Calculated properties

Task: estimate the r2SCAN result for Be₂Li₃NaS₄ (Cm, No. 8).
Answer: calculated smallest direct gap 4.698 eV

Q: What does HSE06 give for MnC₂N₂SeS (Cm, No. 8) (remark: not the ground state)?
A: The largest local spin magnetic moment μ_spin is 4.249 μB.

Q: What does HSE06+D3(BJ) give for ScSeF (C2/m, No. 12)?
A: The heat of formation is -2.8 eV per atom.

Task: estimate the PBEsol+D3(BJ) result for Ba2CaSnSe2S2 (P2/m) (remark: doubtful: it includes the strain energy of another functional's geometry).
Answer: heat of formation -1.7 eV per atom

Q: What does optPBE-vdW give for tetragonal barium tungstate?
A: The calculated energy band gap is 4.6 eV.

Task: estimate the WC result for WO3 (Pbcm) (-0.75% uniaxial strain along [100]).
Answer: V/N 14 Å^3/atom
In the lab, unstrained WO3 (P21/c) shows a volume of 13.24 Å³/atom (diffraction).

Task: estimate the PET-OMAD-S+D3(BJ) (machine-learned potential) result for NaCaAlH6 (F-43m).
Answer: V/N 9 Å^3/atom

Task: estimate the PBEsol result for scheelite scandium vanadate (remark: without LO-TO splitting).
Answer: top zone-centre optical mode 820 cm-1
In the lab, ScVO4 (I41/a) shows a highest zone-centre phonon of 826.1 cm⁻¹ (powder, Raman).

Task: estimate the r2SCAN result for In₃Ga₂P₃Bi₂ (R3m, No. 160) (cell parameters taken from In₃Ga₂P₃Sb₂) (remark: without LO-TO splitting).
Answer: top zone-centre optical mode 358 cm-1

Q: What does LDA give for Na₂KSb (Fm-3m, No. 225)?
A: The calculated smallest direct gap is 0.660 eV.
Experiment gives Na2KSb (Fm-3m) a band gap of 1.0 eV (cubic, AlCu2Mn type, p-type).

Q: What does PET-OMat-S (machine-learned potential) give for KGeBi (R3m, No. 160)?
A: The min. optical phonon freq. at Γ (imag. as negative) is 72.56 cm-1.

Q: What does r2SCAN+D3(BJ)-ATM give for aluminum nitride (Fm-3m, No. 225) (-3.6% biaxial (001) strain at constant perpendicular cell length)?
A: The calculated energy band gap is 5.6 eV.
Measurements on unstrained AlN (wurtzite, P63mc) find a band gap of 6.2 eV (300 K, direct).

Task: estimate the vdW-DF2 result for VHfSe₄ (P2/m, No. 10).
Answer: V/N 26 Å^3/atom

Task: estimate the PET-OMat-S+D3(BJ) (machine-learned potential) result for Lu₂IClBr₄ (P1, No. 1) (remark: without LO-TO splitting).
Answer: top zone-centre optical mode 236 cm-1

Task: estimate the HSE06 result for SiGe₃O₈ (P1, No. 1).
Answer: mass density 3.165 g cm⁻³, a-axis lattice constant 5.094 Å, length of lattice vector b 5.167 Å and lattice parameter c 8.557 Å

Q: What does r2SCAN+rVV10 give for AuSeCl (P-1, No. 2)?
A: The heat of formation is -0.3 eV per atom.

Task: estimate the PBEsol result for Y4SbS3 (I4/mmm).
Answer: elastic stiffness constant C44 24.68 GPa, polycrystalline Poisson's ratio ν (Hill average) 0.284, polycrystalline longitudinal sound velocity 5.297 km/s, aggregate shear-wave velocity VS 2.908 km/s and Debye temperature derived from elastic moduli 341.3 K

Task: estimate the HSE06 result for rhombohedral cesium germanium iodide.
Answer: V/N 45 Å^3/atom
When it is measured, the volume is 42.79 Å³/atom (293 K, diffraction).

Q: What does PBEsol give for InSiP (R3m) (remark: without LO-TO splitting)?
A: The top zone-centre optical mode is 461 cm-1.

Task: estimate the r2SCAN result for Cs2K2OI2 (I4/mmm).
Answer: a-axis lattice constant 5.497 Å, lattice parameter c 18.76 Å, mass density 3.596 g cm⁻³, average nearest-neighbor distance 3.023 Å and average bond length from K to its 2 closest atoms 2.749 Å

Task: estimate the PET-OMat-S (machine-learned potential) result for NiSn₃N (Cmcm, No. 63).
Answer: min. optical phonon freq. at Γ (imag. as negative) -248.8 cm-1

Q: What does LAK give for NbTi₃C₂N₂ (Pmm2, No. 25)?
A: The net magnetization is 0.1 μB per atom.

Q: What does r2SCAN+rVV10 give for RuGe2 (Pnnm)?
A: The heat of formation is 0.0 eV per atom.

Task: estimate the HSE06 result for KHI₂ (I4/mcm, No. 140).
Answer: elastic stiffness constant C13 4.19 GPa, elastic stiffness constant C33 11.99 GPa, elastic stiffness constant C44 3.12 GPa, polycrystalline Poisson's ratio ν (Hill average) 0.277, polycrystalline longitudinal sound velocity 2.143 km/s and aggregate shear-wave velocity VS 1.190 km/s

Task: estimate the PET-MAD-S 1.6 (machine-learned potential) result for HgCs₂FBr₃ (Immm, No. 71) (remark: without LO-TO splitting).
Answer: top zone-centre optical mode 225 cm-1

Task: estimate the PBEsol result for PtCoSi₄ (P4/mmm, No. 123) (at 6 GPa).
Answer: ρλ along the c-axis 17.48 10⁻¹⁶ Ω m²

Q: What does MACE-MPA-0 (machine-learned potential) give for Sn₄GaZnMn₆ (P6/mmm, No. 191) (remark: without LO-TO splitting)?
A: The top zone-centre optical mode is 228 cm-1.

Q: What does PET-OMat-S (machine-learned potential) give for AgAuCaGe₂ (I-4m2, No. 119) (remark: without LO-TO splitting)?
A: The top zone-centre optical mode is 242 cm-1.

Q: What does HISS give for bcc lithium?
A: The DOS within ~0.2 eV of EF is 0.394 states/eV per atom and the average Fermi velocity is 10.38 10⁵ m/s.

Q: What does mTASK give for La₂SSe₂ (Immm, No. 71) (remark: doubtful)?
A: The directionally averaged hole effective mass (harmonic mean) is 0.507 m₀.

Task: estimate the PBEsol result for Pt₂ScYMg (F222, No. 22).
Answer: V/N 20 Å^3/atom

Task: estimate the PET-OMat-S (machine-learned potential) result for AlVHf (P4/nmm, No. 129) (remark: doubtful: the cell is unstable against strain in DFT).
Answer: elastic stiffness constant C11 110.3 GPa, elastic stiffness constant C12 133.3 GPa, elastic stiffness constant C13 103.3 GPa, elastic stiffness constant C33 215.0 GPa and elastic stiffness constant C44 70.39 GPa